Ti₄AgSiN₂ (space group P6̄m2, #187) / r2SCAN meta-GGA / volume per atom: 13 A^3/atom
BaCoSiO6 (space group P312) / DFT-LDA (remark: not the ground state) / net spin moment: 0.2 μB per atom
MgCd3S2Se2 (space group Fmm2) / DFT-LDA / ΔH_f: -0.8 eV/atom
molybdenum silicide (MoSi) (space group P2₁3, #198) / PBEsol+SOC / mean density of states in a window of roughly ±0.2 eV centred on E_F: 0.673 states/eV per atom
r-BN (space group R3m), +0.75% biaxial strain in the (0001) plane / DD-RSH-CAM / theoretical min. direct gap: 7.222 eV [measured: BN (hexagonal (h-BN), P63/mmc): smallest direct gap = 6.45 eV (film, doped, 300 K, photocurrent excitation spectroscopy)]
NbZrW intermetallic (space group Imma, #74) / DFT (PBEsol) / volume per atom: 19 A^3/atom
Al5InAs6 (space group P-31m) / DFT (PBEsol) / v_L (polycrystal): 4.967 km/s / transverse wave speed c_T in a polycrystalline solid: 2.451 km/s / Debye temperature derived from elastic moduli: 307.6 K
Mn (space group R3̄m, #166), +1% biaxial strain in the (0001) plane / HSE06 hybrid DFT / theoretical electronic band gap: 0.0 eV [measured: unstrained Mn (phase not stated): band gap = 0 eV (a metal, no gap)]